PBE+D3(BJ) gives GeHg2SnO5 in P3m1, no. 156 (at p = 3 GPa) a density of states N(E) averaged over approximately EF ± 0.2 eV of 0.191 states/eV per atom. HSE03 gives Co2TaO4 in Imma, no. 74 a net magnetization of 0.71 μB per atom. r²SCAN predicts that RuGe in P63/mmc, no. 194 (initialized in the NiAs-type phase) has an E_f of -0.16 eV/atom. GGA-PBE gives HgMgSe2 in P3m1, no. 156 an E_f of -0.74 eV/atom. LDA gives TiMoCN in P3m1, no. 156 (ε_[0001] = -0.5%, uniaxial) a density of states N(E) averaged over approximately EF ± 0.2 eV of 0.879 states/eV per atom and an avg. Fermi velocity vF of 2.606 10⁵ m/s. SevenNet-0 (machine-learned potential) gives TiSiO4 in I-4, no. 82 (remark: without LO-TO splitting) a maximum zone-center phonon frequency (no LO-TO splitting) of 1060 1/cm. GGA-PBE gives YSc3O6 in R3, no. 146 (+4.5% equibiaxial strain in (11-20)) an E(ε) − E(0) of 35.18 meV/atom and a mean in-plane normal stress in the tension-positive convention of 9.534 GPa. GGA-PBEsol predicts that RbGaF4 in I-4m2, no. 119 has a volume per atom of 17.5 Å³/atom. r²SCAN predicts that YHg in R-3m has a theoretical density of 8.630 g/cm^3, a ⟨dNN⟩ of 3.123 angstrom, a lattice parameter a of 3.807 angstrom, a length of lattice vector c of 13.31 angstrom and a minimum nearest-neighbour distance for Hg of 3.123 angstrom. GGA-PBEsol gives Sr2PbSnO6 in Fm-3m a calculated band gap of 0.00 eV. GGA-PBE predicts that ScCdInO4 in R3m, no. 160 (at p = 6 GPa) has a volume per atom of 13.7 Å³/atom. GGA-PBE gives Fe6SnAs in P-6m2, no. 187 a net magnetization of 1.79 μB per atom. GGA-PBE gives Co4HfZrSi4 in C2/m, no. 12 (-1% equibiaxial strain in (100)) a lattice parameter a of 10.39 angstrom, a cell length b of 3.697 angstrom, a length of lattice vector c of 7.396 angstrom, a theoretical density of 7.728 g/cm^3, a ⟨dNN⟩ of 2.357 angstrom and a shortest center-to-vertex distance in the Si coordination polyhedron of 2.229 angstrom. GFN1-xTB (tight binding) predicts that Ti6CN5 in P2/m, no. 10 has a volume per atom of 9.3 Å³/atom. LDA predicts that La2FeAl3 in R-3m, no. 166 has a net magnetization of 0.34 μB per atom. HSE06+D3(BJ) predicts that ScLuO3 in R-3c, no. 167 has a calculated band gap of 4.75 eV. LDA predicts that ZrNbNi2 in Pm, no. 6 (remark: doubtful: it includes the strain energy of another functional's geometry) has an E_f of -0.26 eV/atom. MACE-MPA-0 (machine-learned potential) gives Ba2TiNbS6 in P-3m1, no. 164 a frequency of the lowest Γ-point optical mode (negative values denote imaginary frequencies) of -44.38 1/cm. PW91 predicts that MgHg3Zn2S6 in P3m1 has a directional harmonic mean hole mass ⟨1/mh*⟩⁻¹ of 0.185 m0. PET-OMat-S+D3(BJ) (machine-learned potential) predicts that Cd4HgSe2Te3 in Imm2, no. 44 (+0.5% equibiaxial strain in (100)) has a volume per atom of 32.5 Å³/atom. GGA-PBE predicts that Fe2GeSi in P21, no. 4 (at p = 1.5 GPa) has a net magnetization of 0.50 μB per atom. Measurements on FeSi0.5Ge0.5 (alloy, cubic FeSi type, P213) at ambient pressure find a saturation moment per atom of 0.1 μB (polycrystal, 5 K, spontaneous moment, SQUID magnetometry). r²SCAN predicts that Ba2YCu3O8 in P4/mmm, no. 123 (-0.75% equibiaxial strain in (100)) has a density of states N(E) averaged over approximately EF ± 0.4 eV of 0.444 states/eV per atom, an E(ε) − E(0) of 0.957 meV/atom and a mean in-plane normal stress in the tension-positive convention of -1.523 GPa. GGA-PBE gives Sc3Ni4Ge2Si2 in Immm a largest on-site spin moment of 0.000 Bohr magnetons. GFN1-xTB (tight binding) predicts that osbornite (TiN) (+1% equibiaxial strain in (001)) has a volume per atom of 9.3 Å³/atom. Measurements on unstrained TiN (Fm-3m) find a volume of 9.51 Å³/atom (diffraction). LDA gives CuGaS2 in Pmn21, no. 31 a density of states N(E) averaged over approximately EF ± 0.4 eV of 0.321 states/eV per atom and a largest normal-mode wavenumber at the simulation cell's Brillouin-zone center of 304.4 1/cm. r²SCAN gives GaAl5N4As2 in P3m1, no. 156 (+3% equibiaxial strain in (0001)) a calculated band gap of 0.00 eV. GGA-PBE predicts that CoPd in P4/mmm (spins alternating (001) planes) has a volume per atom of 13.4 Å³/atom. MACE-MPA-0 (machine-learned potential) gives ZrRuCo5Ge6 in Cmm2, no. 35 (+1.5% equibiaxial strain in (010)) an E(ε) − E(0) of 6.315 meV/atom and a mean in-plane normal stress in the tension-positive convention of 4.733 GPa. HSE06@PBE gives anti-Ruddlesden–Popper Ca4As2O in I4/mmm, no. 139 (ε_[001] = +1%, uniaxial) a calculated Eg^dir of 2.373 eV. GGA-PBE predicts that MgCdS2 in R-3m, no. 166 has an average electron effective mass of 0.29 m0. GGA-PBEsol predicts that LaB6 in Pm-3m, no. 221 (ε_[001] = -0.75%, uniaxial) has a calculated band gap of 0.00 eV. GGA-PBEsol predicts that Fe4Co3Pt in P4/mmm (on the lattice of Fe4Co3Ni) has a net magnetization of 2.05 μB per atom.